DFT results

At the optPBE-vdW level, orthorhombic AgPdCa (Imma, No. 74) (remark: doubtful: it includes the strain energy of another functional's geometry) shows a formation energy of -0.54 eV/atom. At the r2SCAN+rVV10 level, tetragonal GaIr2Mg (P4/mmm, No. 123) (-1.5% biaxial strain parallel to (100)) shows a DOS near EF (about ±0.2 eV) of 0.241 states/eV per atom, a mean magnitude of the group velocity on the Fermi surface of 9.814 10⁵ m/s, an elastic strain energy of 8.458 meV per atom and an average of the two in-plane principal stresses (tension taken as positive) of -6.676 GPa. At the optB88-vdW level, trigonal Al6PdY2 (P-3m1, No. 164) shows a DOS near EF (about ±0.2 eV) of 0.470 states/eV per atom. At the WC level, orthorhombic Cd3MgBa2Ge4 (C222, No. 21) (remark: doubtful) shows a DOS near EF (about ±0.2 eV) of 0.356 states/eV per atom. According to MACE-MPA-0 (machine-learned potential), orthorhombic TiAg2Cs2Te4 (C222, No. 21) has a lowest zone-centre optic mode frequency (negative when imaginary) of 24.49 cm-1. At the PBEsol level, cubic Al5Sr (F-43m, No. 216) (fixed SrMg5 cell) shows a Drude plasma energy ħω_p averaged over directions of 6.421 eV and a ρ0λ averaged over transport directions of 9.476 10⁻¹⁶ Ω m². At the SevenNet-l3i5 (machine-learned potential) level, orthorhombic Co2MoHf2Ta (Fmm2, No. 42) shows a Hill shear modulus of 38.52 GPa, a polycrystalline Young's modulus (Hill) of 108.3 GPa, a Poisson's ratio (Hill) of 0.406, a polycrystalline P-wave velocity of 4.342 km s⁻¹, a transverse elastic wave velocity in the polycrystal of 1.727 km s⁻¹ and a ΘD (elastic) of 230.6 K. According to r2SCAN+D3(BJ), NdHI2 (P63/mmc) has a volume per atom of 28.4 Å³/atom. According to r2SCAN, Al6AsN5 (P31m) has an isotropic average of the lattice thermal conductivity tensor at 300 K of 50.33 W/(m·K), a κph(300 K) perpendicular to the c axis of 48.48 W/(m·K), a κL along the c axis at 300 K of 54.04 W/(m·K) and a direction-averaged lattice contribution to the thermal conductivity at 300 K with every element isotopically pure of 50.35 W/(m·K). At the r2SCAN level, monoclinic SnCdLi2Te3Se (Cm, No. 8) shows a volume per atom of 31.1 Å³/atom. According to DD-RSH-CAM, BaSrHf2O6 (R3) (+0.75% shear strain between [0001] and [11-20]) has a calculated bandgap energy of 7.56 eV. At the PBEsol level, Y2NbVO8 (I-4) shows a frequency of the highest optical mode at Γ in the computed cell of 808.3 cm-1. According to r2SCAN, Zn4S3Se (I4/mmm) has a lowest zone-centre optic mode frequency (negative when imaginary) of -25.65 cm-1. At the PBEsol level, tetragonal Bi2Ca2Sr2S (I4/mmm, No. 139) (under uniaxial strain of -1.5% in the [001] direction) (remark: without LO-TO splitting) shows a maximum zone-center phonon frequency (no LO-TO splitting) of 391 cm-1. At the WC level, orthorhombic NiCoRuW (Pmmm, No. 47) shows a DOS near EF (about ±0.2 eV) of 0.685 states/eV per atom, a mean magnitude of the group velocity on the Fermi surface of 2.847 10⁵ m/s, a spin polarization P close to the Fermi level of -28.64 % and a max. atomic spin moment ms of 0.584 μB. At the DD-r2SCANH level, orthorhombic Al6PAs5 (C222, No. 21) (+1.5% biaxial (001) strain at constant perpendicular cell length) shows a calculated direct band gap of 2.219 eV. At the PBEsol level, cubic ordered Sr0.5Ca0.5Cu (Fm-3m, No. 225) shows a bulk modulus B of 38 GPa. At the CHGNet 0.3.0 (machine-learned potential) level, orthorhombic MgBaSO (Cmcm, No. 63) shows a bulk modulus B of 50 GPa. At the PBEsol level, Li2BaBiP (I4mm) (remark: without LO-TO splitting) shows a maximum zone-center phonon frequency (no LO-TO splitting) of 361 cm-1. At the LDA level, cubic IrTlCs2Cl6 (Fm-3m, No. 225) shows a calculated bandgap energy of 1.57 eV. According to PBEsol, tetragonal Au5PtCr2 (I4/mmm, No. 139) has a C13 of 160.2 GPa, a C33 of 206.2 GPa, a C44 of 72.32 GPa, a max. atomic spin moment ms of 3.715 μB, a Poisson's ratio (Hill) of 0.383 and a polycrystalline P-wave velocity of 3.749 km s⁻¹. According to LDA, orthorhombic AuInAg (Ima2, No. 46) has a volume per atom of 18.6 Å³/atom. At the PBEsol level, VB4 (C2/m) (remark: doubtful: it relaxed to a cell whose proportions differ from the given one's by over 8%) shows a calculated bandgap energy of 0.00 eV. At the r2SCAN level, BeHg3Se2Te2 (Pmm2) shows a formation energy of -0.27 eV/atom. At the PBEsol level, Pd2CuSn4 (R-3m) (-0.8% biaxial strain in the (10-10) plane) shows a calculated bandgap energy of 0.00 eV. At the revTPSS level, tetragonal Ag2CaGe2 (I4/mmm, No. 139) shows a DOS near EF (about ±0.2 eV) of 0.295 states/eV per atom. At the PBEsol+DMFT level, ZrRuFeSn (F-43m) shows a max. long-lived d moment (PM state) of 0.170 μB, a highest instantaneous on-site magnetic moment of the d electrons of 1.720 μB and a quasiparticle mass enhancement of 1.464. At the PBEsol level, orthorhombic PbCsBr3 shows a lowest zone-centre optic mode frequency (negative when imaginary) of 18.68 cm-1, an orientationally averaged electronic relative permittivity εr,∞ of 4.087 and a mean long-wavelength refractive index of 2.022. According to HSE06, Be2Zn3Se4Te (R3m) (-2% biaxial strain in the (11-20) plane) (remark: without LO-TO splitting) has a maximum zone-center phonon frequency (no LO-TO splitting) of 565 cm-1. According to r2SCAN, trigonal Ta3HfC2N2 (P3m1, No. 156) has a volume per atom of 11.6 Å³/atom. According to LDA, hexagonal ordered Zr3Ga0.5Al0.5 (P-6m2, No. 187) (remark: doubtful: it includes the strain energy of another functional's geometry) has a formation energy of -0.32 eV/atom. At the r2SCAN+D3(BJ) level, β-Si3N4 (P63/m, No. 176) (shear strain of +2.25% between the [0001] and [1-100] directions) shows an orientationally averaged electronic relative permittivity εr,∞ of 4.007 and a mean long-wavelength refractive index of 2.002. When unstrained Si3N4 (P63/m) is measured, the electronic permittivity is 4. When unstrained Si3N4 (β, P63/m) is measured, the refractive index is 2.05 (at 589 nm, least principal value).